First-principles data

When ordered CaCd₁.₅Zn₀.₅O₃ (C2) is calculated with MACE-MPA-0 (machine-learned potential), the volume is 20 Å³ per atom.
We ran MACE-MPA-0 (machine-learned potential) on Na₂CdI₄ (Cmmm) and found that its volume is 39 Å³ per atom.
When Pt₅InP (P4/mmm) is calculated with vdW-DF3-opt1, the volume is 16 Å³ per atom.
When SrLa (P4/nmm) is calculated with PBEsol, the volume is 42 Å³ per atom.
When MgPbSn₂Te₄ (P2/m) is calculated with r2SCAN0, the volume is 31 Å³ per atom.
When ordered Ga₀.₅In₀.₅As₀.₅Sb₀.₅ (P3m1) (+1.5% biaxial strain in the (11-20) plane) is calculated with PBE0+SOC, the volume is 29 Å³ per atom.
When TiCu2Al (P2/m) is calculated with EAM (force field), the volume is 15 Å³ per atom. In experiments on TiCu2Al (Fm-3m), the volume is 13.66 Å³/atom (diffraction).
When In4SnSb (P4mm) is calculated with MACE-MPA-0 (machine-learned potential), the volume is 29 Å³ per atom.
We ran SevenNet-0+D3(BJ) (machine-learned potential) on Ba₂CaB₂Se₄O₂ (P1̄) and found that its volume is 23 Å³ per atom.
When bismuth(III) selenide (P2₁/m) is calculated with PET-OMAD-S (machine-learned potential), the volume is 30 Å³ per atom. In the lab, Bi2Se3 (R-3m) shows a volume of 28.38 Å³/atom (diffraction).
When DyZr₂N₃ (P3̄m1) is calculated with optB86b-vdW+U (remark: doubtful: the cell isn't fully relaxed), the volume is 13 Å³ per atom.
We ran AM05 on ScTi₂N₃ (Immm) and found that its volume is 10 Å³ per atom.
We ran r2SCAN on KLuO₂ (P6₃/mmc) and found that its volume is 15 Å³ per atom.
We ran r2SCAN+SOC on Hg3BeSeTe3 (Pmm2) and found that its volume is 30 Å³ per atom.
When PbMnF₆ (R3̄) is calculated with PBEsol, the volume is 15 Å³ per atom.
When HfGeO4 (Cmmm) is calculated with PET-OMAD-S (machine-learned potential), the volume is 11 Å³ per atom. As measured, HfGeO4 (I41/a) has a volume of 10.34 Å³/atom (diffraction).